rhombohedral Sc2In2Al3N7 [R3m] by PET-OMat-S (machine-learned potential) (remark: without LO-TO splitting) => maximum zone-center phonon frequency (no LO-TO splitting) 678 cm^-1
3R-MoSe2, +0.5% uniaxial strain along [1-100] by optB86b-vdW => calculated band-gap energy 0.83 eV [measured: MoSe2 (R3m): optical gap = 1.54 eV (nanostructure, 1 layer, photoluminescence)]
orthorhombic TiNbWRu [Pmmm] by PBEsol => ΔH_f -0.29 eV per atom
orthorhombic NaAuO2 [Cmcm] by SevenNet-0 (machine-learned potential) => ΔH_f -0.77 eV per atom